DFT results

Experiment gives NaBrO3 (P213) a refractive index of 1.616 (cubic, single crystal, at 589 nm). NaBrO3 in P213 was studied in RPBE (remark: of the electrons alone, at long wavelengths), where its RI equals 1.57 and its double refraction equals 0.000.
Within HSEsol, K3Cr2P3S12 in P21/c (remark: it relaxed far from the starting structure) is found to have a calculated bandgap energy of 3.12 eV.
Within PBEsol, PrPt in Pnma is found to have a cell length a of 7.309 Å, a b of 4.567 Å and a c of 5.685 Å.
Experiment gives PtCu3 (Pm-3m) a formation enthalpy of -43.19 kJ/mol (powder, direct synthesis calorimetry). PtCu3 in Pm-3m was studied in r2SCAN, where its formation energy per atom equals -0.16 eV atom⁻¹.
Experiment gives BaTi5O11 (P21/c) a volume of 11.77 Å³/atom (diffraction). Within revPBE, BaTi5O11 in P21/c is found to have a V/N of 12.5 Å³/atom.
Within vdW-DF-cx, post-perovskite CaIrO3 is found to have a formation energy per atom of -1.83 eV atom⁻¹.
In the lab, TlS (I4/mcm) shows a formation enthalpy of -52.72 kJ/mol (298 K). Within vdW-DF3-opt2, tetragonal TlS in I4/mcm is found to have a formation energy per atom of -0.25 eV atom⁻¹.
Experiment gives TlAsS2 (P21/c) a band gap of 2.25 eV (lorandite, single crystal, polarized optical spectroscopy). Within CAM-B3LYP, TlAsS2 in P21/c (r2SCAN+rVV10 optimized structure) is found to have a calculated bandgap energy of 4.77 eV.